Benchmark for ferroelectric RbH2PO4 (Fdd2)

Polarization: calculated: r²SCAN 6.1 μC/cm² | expt.: 5.6 μC/cm² (spontaneous polarisation, below Curie temperature)
Volume: calculated: HSE06 13.73 Å³/atom; r²SCAN 13.3 Å³/atom; r2SCAN+rVV10 12.9 Å³/atom | expt.: 13.04 Å³/atom (diffraction)